HSE06 hybrid DFT gives chalcostibite CuSbS2 (Pnma) (-2.4% uniaxial strain along [010]) a lowest zone-centre optic mode frequency (negative when imaginary) of 34.83 cm^-1.

r²SCAN+D3(BJ) predicts that Zr3SSe5 (P3m1) (+2% biaxial strain in the (0001) plane, other dimensions held) has a ΔE vs. the undeformed cell of 8.883 meV per atom and an avg. in-plane stress (+ = tension) of 2.725 GPa.

DFT (PBEsol) predicts that Na4AlInI6 (C2/m, #12) (remark: doubtful: it relaxed to a cell whose proportions differ from the given one's by over 8%) has a bulk modulus B_0 of 18 GPa.

SCAN predicts that LiZn2InSe4 (I-42m, #121) has a calculated band gap of 1.86 eV.

SOGGA predicts that Y2Se3 (R-3c, #167) has a heat of formation of -1.81 eV/atom.

r²SCAN+D3(BJ) predicts that Sc3InO6 (R-3) has a lowest zone-centre optic mode frequency (negative when imaginary) of 113.2 cm^-1, a one-third of the trace of the high-frequency dielectric tensor of 4.198, a directionally averaged long-wavelength refractive index of 2.049 and a signed birefringence (n_ε − n_ω) of -0.004.

HSE06 hybrid DFT gives A15 V3Pt (Pm-3n, #223) a density of electronic states g(E) within roughly 0.2 eV on either side of the Fermi level of 0.934 states/eV per atom.

PBEsol+DMFT gives TiNbMoAl5 (P4/mmm) a maximum dynamically screened moment of a d shell in the paramagnetic state of 0.193 μB, a highest instantaneous on-site magnetic moment of the d electrons of 1.728 μB and a mass enhancement factor of 1.134.

r2SCAN meta-GGA gives AgCuZnSiSe4 (I-4, #82) a heat of formation of -0.45 eV/atom.

HSE06 hybrid DFT predicts that PbSi3O8 (P2/m, #10) has a calculated band gap of 2.87 eV.

N12 predicts that Sc2BiSbSe2 (P4mm, #99) has a density of electronic states g(E) within roughly 0.4 eV on either side of the Fermi level of 0.448 states/eV per atom and an E_mix (ref. ScSbSe and ScBiSe, both P4/nmm) of 1.981 meV per atom.

HSE06 hybrid DFT gives Ta2NbPd (P4/mmm, #123) a calculated band gap of 0.00 eV.

DFT (PBEsol) predicts that ordered Sr0.25Ca0.75S (P4/mmm, #123) (uniaxial strain ε = +1.5% along [110]) has a lowest zone-centre optic mode frequency (negative when imaginary) of 71.81 cm^-1, a one-third of the trace of the high-frequency dielectric tensor of 5.086 and a directionally averaged long-wavelength refractive index of 2.255.

When MoP (P-6m2) is measured, the volume is 14.35 Å³/atom (diffraction). r²SCAN+rVV10 gives WC-type MoP a V/N of 14.3 Å³ per atom.

HSE06+BSE gives Rb2CaThO4 (P2/m) (+2.4% biaxial strain in the (010) plane) a real part of the complex refractive index at 589 nm with excitonic effects of 1.961.

SevenNet-0 (machine-learned potential) predicts that Pb4SSe2Te (R3m, #160) (under an applied pressure of 6 GPa) (remark: without LO-TO splitting) has a top zone-centre optical mode of 205 cm^-1.